First-principles data

Calculations on In$_2$SeS (P$\bar{6}$m2) with PBE+D3 yield a volume of 28.4 Å³/atom. Calculations on Ga3Al3As5Sb (P3m1) (+2% biaxial strain in the (0001) plane) with PET-OMat-S (machine-learned potential) (remark: without LO-TO splitting) yield a highest zone-center phonon of 357 cm-1. With DFT-PBEsol, we obtain for GeSc$_2$SeTe$_3$ (Imm2) (biaxially strained by -2.25% in the (100) plane, cell otherwise fixed) a mean distance to the nearest neighbour of 2.753 Å, a shortest distance from Sc to its first shell of neighbours of 2.663 Å and a longest distance from Sc to its first shell of neighbours of 2.931 Å. Calculations on ScLaSi$_2$O$_7$ (C2) with SevenNet-l3i5 (machine-learned potential) yield a lowest optical phonon at the zone centre (negative if imaginary) of 75.86 cm⁻¹. Calculations on Al$_3$PAs$_2$ (Imm2) with DFT-PBEsol yield a formation energy of -0.48 eV/atom. Calculations on InScYN$_3$ (I4mm) (biaxially strained by +2% in the (100) plane, cell otherwise fixed) with GLLB-SC yield a calculated band gap of 1.74 eV. With MACE-MPA-0 (machine-learned potential), we obtain for TiTa$_2$ZrSi$_4$ (Pmm2) (uniaxial strain ∥ [010]: +1.5%) an energy relative to the unstrained cell of 1.431 meV/atom and a uniaxial stress, positive in tension of 1.952 GPa. Calculations on AlInZn$_3$O$_6$ (R3m) (uniaxial strain ∥ [0001]: +2%) with DFT-PBEsol yield a volume of 11.5 Å³/atom. With DFT-PBEsol, we obtain for Ge$_3$Si (P$\bar{6}$m2) (uniaxial strain ∥ [0001]: -3%) an energy relative to the unstrained cell of 10.18 meV/atom and a uniaxial stress, positive in tension of -4.784 GPa. Calculations on Au (Fm$\bar{3}$m) with rSCAN yield a calculated band gap of 0.00 eV. In the lab, it shows a band gap of 0 eV (a metal, no gap). Calculations on AuSrSi$_3$ (I4mm) (biaxially strained by +1.5% in the (001) plane) with revPBE+D3(BJ) yield a volume of 19.0 Å³/atom. With DFT-r2SCAN, we obtain for AlGaBN$_3$ (P3m1) an electron effective mass of 0.40 m_e. With DFT-r2SCAN, we obtain for zinc-blende InSb a volume of 35.3 Å³/atom. Experimentally, it has a volume of 33.98 Å³/atom (diffraction). Calculations on CoFe$_3$B$_4$ (C222$_1$) with PET-OMat-S (machine-learned potential) yield a shear modulus (Hill average) of 133.5 GPa, a Young's modulus (Hill average) of 341.1 GPa, a highest zone-centre vibration of the computed cell of 736.9 cm⁻¹, an energy relative to the Imm2 order of 7.079 meV/atom, a Poisson's ratio (Hill average) of 0.277 and a longitudinal speed of sound in a polycrystal of 7.841 km/s. With PW91, we obtain for CoPdPt (P3m1) (on the lattice of CoPdNi) a density of states within about 0.2 eV of the Fermi level of 0.969 states/eV per atom, a mean Fermi velocity of 4.115 10⁵ m/s, a spin polarisation near the Fermi level of -56.94 % and a largest spin moment on one atom of 1.892 μB. Calculations on rhombohedral TiBaO$_3$ (R3m) (biaxially strained by -0.8% in the (0001) plane) with rigid-ion Morse (force field) (remark: doubtful) yield an energy relative to the unstrained cell of 1.998 meV/atom and a mean in-plane stress, positive in tension of -3.151 GPa.